tetragonal Pd2NCl (P-4m2) by DFT (PBEsol) → shear modulus (Hill average) 24.46 GPa, Young's modulus (Hill average) 68.84 GPa, elastic constant C11 183.1 GPa, elastic constant C12 57.42 GPa, elastic constant C13 104.3 GPa, elastic constant C33 262.6 GPa
SeTiO4 (Cmmm) by PET-MAD-S 1.6 (machine-learned potential) → shear modulus (Hill average) 70.52 GPa, Young's modulus (Hill average) 184.8 GPa, Poisson's ratio (Hill average) 0.310, longitudinal speed of sound in a polycrystal 7.285 km/s, transverse speed of sound in a polycrystal 3.820 km/s, elastic Debye temperature 573.2 K
NaSbF6 (Fm-3m) by DFT (PBEsol) → shear modulus (Hill average) 8.78 GPa, Young's modulus (Hill average) 23.17 GPa, elastic constant C11 52.71 GPa, elastic constant C12 5.73 GPa, elastic constant C44 3.89 GPa
AuCu3-type ScIn3 (Pm-3m) by r2SCAN meta-GGA → shear modulus (Hill average) 25.34 GPa, Young's modulus (Hill average) 67.22 GPa, elastic constant C11 103.5 GPa, elastic constant C12 44.86 GPa, elastic constant C44 22.98 GPa, Poisson's ratio (Hill average) 0.326
orthorhombic Zr2SrCaO6 (Cmmm) by SevenNet-0+D3(BJ) (machine-learned potential) → shear modulus (Hill average) 86.83 GPa, Young's modulus (Hill average) 218.8 GPa, Poisson's ratio (Hill average) 0.260, longitudinal speed of sound in a polycrystal 7.393 km/s, transverse speed of sound in a polycrystal 4.212 km/s, elastic Debye temperature 581.4 K
face-centered cubic silver by EAM (force field) → shear modulus (Hill average) 29.88 GPa, Young's modulus (Hill average) 81.82 GPa, elastic constant C11 124.8 GPa, elastic constant C12 93.85 GPa, elastic constant C44 46.30 GPa, Poisson's ratio (Hill average) 0.369; vs experiment: shear modulus 30.3 GPa (fcc), Young's modulus 76 GPa (fcc, 293 K), C11 129.8 GPa (fcc, single crystal, 100 K), C12 91.5 GPa (single crystal, 293 K, ultrasonic), C44 46 GPa (cubic, single crystal, 298 K), Poisson's ratio 0.38 (bulk)
orthorhombic GaInPAs (Pmm2) by DFT (PBEsol) → shear modulus (Hill average) 36.44 GPa, Young's modulus (Hill average) 92.66 GPa, Poisson's ratio (Hill average) 0.271, Vickers hardness (empirical estimate) 5.503 GPa, longitudinal speed of sound in a polycrystal 4.803 km/s
trigonal AlSc2Y3N6 (P3m1) by PET-OMAD-S (machine-learned potential) → shear modulus (Hill average) 120.2 GPa, Young's modulus (Hill average) 296.3 GPa, elastic constant C11 344.2 GPa, elastic constant C12 119.5 GPa, elastic constant C13 88.30 GPa, elastic constant C33 378.8 GPa
hexagonal MoSiC2 (P63mc) by PET-MAD-S 1.6 (machine-learned potential) → shear modulus (Hill average) 97.30 GPa, Young's modulus (Hill average) 253.4 GPa, elastic constant C11 355.4 GPa, elastic constant C12 128.7 GPa, elastic constant C13 135.0 GPa, elastic constant C33 419.8 GPa
rhombohedral ZnMgO2 (R3m) by MACE-MPA-0 (machine-learned potential) → shear modulus (Hill average) 45.44 GPa, Young's modulus (Hill average) 121.2 GPa, elastic constant C11 205.4 GPa, elastic constant C12 92.37 GPa, elastic constant C13 73.93 GPa, elastic constant C33 202.7 GPa
ZrTi3N4Cl4 (Cmm2) by PET-OMat-S+D3(BJ) (machine-learned potential) → shear modulus (Hill average) 34.97 GPa, Young's modulus (Hill average) 84.28 GPa
monoclinic AgAsO2 (C2/m) by SevenNet-0 (machine-learned potential) → shear modulus (Hill average) 10.78 GPa, Young's modulus (Hill average) 27.54 GPa, Poisson's ratio (Hill average) 0.278, longitudinal speed of sound in a polycrystal 2.612 km/s, transverse speed of sound in a polycrystal 1.449 km/s, elastic Debye temperature 185.6 K
wurtzite GaN (P63mc) by DFT (PBEsol) → shear modulus (Hill average) 106.9 GPa, Young's modulus (Hill average) 270.7 GPa, elastic constant C11 351.4 GPa, elastic constant C12 135.9 GPa, elastic constant C13 95.45 GPa; vs experiment: shear modulus 123 GPa (isotropic average of measured elastic constants), Young's modulus 320 GPa, C11 390 GPa (298 K), C12 145 GPa (wurtzite), C13 106 GPa (single crystal, 300 K)
monoclinic Ga4As3F3 (C2) by PET-MAD-S 1.6 (machine-learned potential) → shear modulus (Hill average) 25.03 GPa, Young's modulus (Hill average) 63.69 GPa, Poisson's ratio (Hill average) 0.272, longitudinal speed of sound in a polycrystal 4.013 km/s, transverse speed of sound in a polycrystal 2.244 km/s, elastic Debye temperature 280.1 K
cubic Hf2CaBaO6 (Fm-3m) by DFT (PBEsol) → shear modulus (Hill average) 105.9 GPa, Young's modulus (Hill average) 264.7 GPa, elastic constant C11 367.9 GPa, elastic constant C12 81.08 GPa, elastic constant C44 86.26 GPa
trigonal Mo3NbN4 (P-3m1) by PET-OMAD-S (machine-learned potential) → shear modulus (Hill average) 200.6 GPa, Young's modulus (Hill average) 502.4 GPa, elastic constant C11 516.1 GPa, elastic constant C12 223.9 GPa, elastic constant C13 221.5 GPa, elastic constant C33 703.3 GPa
ZrO2 (P42/nmc) by SevenNet-l3i5+D3(BJ) (machine-learned potential) → shear modulus (Hill average) 61.86 GPa, Young's modulus (Hill average) 165.7 GPa, elastic constant C11 338.5 GPa, elastic constant C12 214.7 GPa, elastic constant C13 61.85 GPa, elastic constant C33 256.1 GPa; vs experiment: Young's modulus 200 GPa (tetragonal (Y-TZP), ceramic, yttria-stabilised); ZrO2 (baddeleyite, P21/c): shear modulus 97 GPa
cubic TaK2SbO6 (Fm-3m) by DFT (PBE) → shear modulus (Hill average) 117.8 GPa, Young's modulus (Hill average) 286.7 GPa, Poisson's ratio (Hill average) 0.217, longitudinal speed of sound in a polycrystal 7.313 km/s, transverse speed of sound in a polycrystal 4.396 km/s
In2AlSb3 (I-4m2) by PET-MAD-S 1.6 (machine-learned potential) → shear modulus (Hill average) 22.57 GPa, Young's modulus (Hill average) 58.09 GPa, elastic constant C11 80.54 GPa, elastic constant C12 20.62 GPa, elastic constant C13 35.62 GPa, elastic constant C33 64.27 GPa
tetragonal GeC3 (P-4m2) by DFT (PBE) → shear modulus (Hill average) 225.9 GPa, Young's modulus (Hill average) 521.0 GPa, elastic constant C11 554.9 GPa, elastic constant C12 34.11 GPa, elastic constant C13 122.6 GPa
In2GaAs3 (P3m1), on the lattice of In2GaP3 by DFT (PBE) → shear modulus (Hill average) 27.50 GPa, Young's modulus (Hill average) 74.57 GPa, elastic constant C11 127.6 GPa, elastic constant C12 66.94 GPa, elastic constant C13 61.21 GPa, elastic constant C33 140.9 GPa
orthorhombic Mg3Ag2CuY3 (Amm2) by PET-OMAD-S (machine-learned potential) → shear modulus (Hill average) 20.37 GPa, Young's modulus (Hill average) 54.29 GPa, Poisson's ratio (Hill average) 0.333, longitudinal speed of sound in a polycrystal 3.950 km/s, transverse speed of sound in a polycrystal 1.979 km/s, elastic Debye temperature 236.0 K
hexagonal NiAgRu6 (P-6m2) by MACE-MPA-0 (machine-learned potential) → shear modulus (Hill average) 110.9 GPa, Young's modulus (Hill average) 292.5 GPa, elastic constant C11 438.7 GPa, elastic constant C12 194.4 GPa, elastic constant C13 176.9 GPa, elastic constant C33 448.7 GPa
tetragonal Au2NaN (P4/mmm) by DFT (PBEsol) (remark: doubtful) → shear modulus (Hill average) 22.10 GPa, Young's modulus (Hill average) 59.78 GPa, elastic constant C11 220.0 GPa, elastic constant C12 93.01 GPa, elastic constant C13 9.62 GPa, elastic constant C33 72.19 GPa